compound	space group	system	functional	theoretical band gap [eV]	lab value
hafnium trisulfide (HfS3)	-	2D slab, same cell size and shape as TiS3	DFT (LDA)	0.2	-
CoNi7Ge4Si4	Pm	+2% biaxial strain in the (010) plane, other dimensions held	DFT (PBEsol)	0.0	-
Ti2S3Se	Cm, monoclinic	same cell size and shape as Mo2S3Se	DFT (LDA)	0.0	-
GeSiCSn	Cm	-1.5% biaxial strain in the (001) plane	DFT (PBE)	0.0	-
CdPbSe2	R3m, rhombohedral	external pressure of 2 GPa	HSE06@PBE	1.3	-
InPS4	I-4, tetragonal	under uniaxial strain of +3% in the [100] direction, other dimensions fixed	HSE06@PBE	3.3	unstrained InPS4 (I-4): band gap = 3.44 eV
Al2Ru	I4/mmm, tetragonal	[100] axis strained uniaxially by -1%	DFT (PBE)	0.0	unstrained Al2Ru (Fddd): band gap = 0.3 eV (polycrystal, 95% dense, Arrhenius fit of resistivity above 500 K)
AlTaO4	C2/m	P-1 order with 65% unlike pairs	PBE0@PBE	6.0	-
B1 scandium nitride	-	-	hybrid DFT (HSE06)	0.9	band gap = 0.9 eV
zirconium titanate (ZrTiO4)	Cmmm, orthorhombic	-	hybrid DFT (HSE06)	3.6	ZrTiO4 (alloy, Pbcn): band gap = 3.65 eV (diffuse reflectance at room temperature)
CuSnO2	-	sheet, -1.5% biaxial strain in its plane	DFT (PBEsol)	0.0	-
AlRuLa2O6	I4/m, tetragonal	(001) plane strained biaxially by -0.5%	DFT (LDA)	0.0	-
Sn2CuNi3	P-6m2, hexagonal	-	AM05	0.0	-
LaGd3O6	P3m1	-	HSEsol	5.3	-
NbW2MoS8	P3m1	-	DFT (r2SCAN)	0.0	-
gallium antimonide (GaSb)	F-43m, cubic	same cell size and shape as InSb	revPBE	0.0	unstrained GaSb (phase not stated): band gap = 0.7 eV (direct, Γ15v-Γ1c transition)